Calculated properties

## SmLiO₂ (R3̄m)
MACE-MPA-0 (machine-learned potential) results
second-order elastic constant C44: 5.28 GPa
VRH Poisson's ratio: 0.377

## NbPt₂ (Fd3̄m)
r2SCAN results
volume: 16.5 A^3/atom
measured: NbPt2 (Immm): volume = 15.60 Å³/atom (diffraction)

## NpF₄ (I4₁/amd)
r2SCAN results
enthalpy of formation: -3.86 eV per atom

## TiTaIrNi₅ (Pmm2), -1.5% biaxial strain parallel to (010)
LDA results
remark: doubtful: the average over energy may be far from the value at the Fermi level itself, and can even change the other way
mean density of states in a window of roughly ±0.2 eV centred on E_F: 0.371 states/eV per atom

## ordered Mg₀.₅Cd₀.₅S₀.₅Te₀.₅ (R3m)
MS1 results
volume: 29.2 A^3/atom

## Nb10Ga7 (P-31m)
r²SCAN+SOC results
enthalpy of formation: -0.40 eV per atom

## LiZr₄TiGe₄ (P4/m)
revTPSS results
mean density of states in a window of roughly ±0.2 eV centred on E_F: 0.497 states/eV per atom

## CB₄Cl₆O (R3m), under +4.5% shear between [112̄0] and [0001]
rVV10 results
energy relative to the unstrained structure: 0.581 meV atom⁻¹
shearing stress (τ): 0.198 GPa

## Ni₃Sn₄ (C2/m), -3.6% [100] uniaxial strain, lateral dimensions fixed
r2SCAN results
average nearest-neighbor distance: 2.552 Å
distance from tin to the closest atom in its first coordination shell: 2.474 Å
distance from Sn to its farthest first-shell neighbor: 2.873 Å

## LaGdBiO2 (P4/mmm)
MACE-MPA-0 (machine-learned potential) results
bulk elastic modulus: 59 GPa

## CaBi₂NbO₆ (R3)
r2SCAN results
reflectance at 589 nm: 14.49 %
refractive index at 589 nm: 2.088
imaginary part of the refractive index at 589 nm: 0.481
refractive index at 193 nm: 2.098
imaginary part of the refractive index at 193 nm: 1.781

## ordered Pb₂ZnSe₂.₅Te₀.₅ (P3m1)
r2SCAN results
average electron effective mass: 0.61 mₑ

## MnCu₄ZnAlGa (P4/mmm), at the lattice parameters of MnCu₄ZnInGa
PBEsol results
net spin moment: 0.43 μ_B/atom

## Au₅InF₈ (R3̄m)
LDA results
volume: 14.2 A^3/atom

## CaSbTe₂F (P4/nmm)
rev-vdW-DF2 results
enthalpy of formation: -1.55 eV per atom

## VSi (P2₁3)
HSE06 results
mean density of states in a window of roughly ±0.2 eV centred on E_F: 0.305 states/eV per atom

## H₃CdSBr₃ (P1), at the lattice parameters of H₃CdSI₃
HSE06+D3(BJ) results
calculated direct band gap: 3.879 eV

## CaGe₂O₅ (P1̄), under an applied pressure of 6 GPa
LDA results
calculated energy gap: 2.96 eV

## VCd12 (Im-3)
PBEsol results
volume: 21.0 A^3/atom

## CrAu₅ (Pm)
BEEF-vdW results
remark: doubtful: it includes the strain energy of another functional's geometry
enthalpy of formation: 0.09 eV per atom

## Pb₂SnS₃ (Amm2), [001] axis strained uniaxially by -1%
r²SCAN+rVV10 results
remark: doubtful
harmonic average of the effective mass of holes over crystal directions: 0.242 mₑ

## ZrTa₂Fe₃ (P4/mmm), under biaxial strain of +2.4% in the (001) plane, other dimensions fixed
PBEsol results
calculated energy gap: 0.00 eV

## RuCu₃Al₈ (C222), under biaxial strain of +3.6% in the (010) plane, other dimensions fixed
r2SCAN results
average nearest-neighbor distance: 2.568 Å
distance from copper to the closest atom in its first coordination shell: 2.539 Å
distance from Cu to its farthest first-shell neighbor: 2.699 Å

## VRh (P4/mmm), at 9 GPa
r2SCAN results
ΔV/V_0: -3.263 %